[r²SCAN] GeSi₇ [#115], under biaxial strain of +1.5% in the (001) plane: lattice constant a = 3.926 Å, lattice constant c = 10.79 Å, density = 2.688 g/cm³, mean distance to the nearest neighbour = 2.377 Å, shortest distance from Si to its first shell of neighbours = 2.372 Å, longest distance from Si to its first shell of neighbours = 2.404 Å
[LDA] indium tribromide [#12]: volume = 29.1 Å³ per atom; vs observed: volume 30.33 Å³/atom (diffraction)
[MACE-MPA-0 (machine-learned potential)] Ba2CdO3 [C2/c]: shear modulus (Hill average) = 23.51 GPa, Young's modulus (Hill average) = 61.58 GPa, Poisson's ratio (Hill average) = 0.310, longitudinal speed of sound in a polycrystal = 3.796 km/s, transverse speed of sound in a polycrystal = 1.993 km/s, elastic Debye temperature = 243.1 K
[rVV10] Hf₃TiSe₅Te₃ [#156], at 2 GPa: density of states within about 0.4 eV of the Fermi level = 0.332 states/eV per atom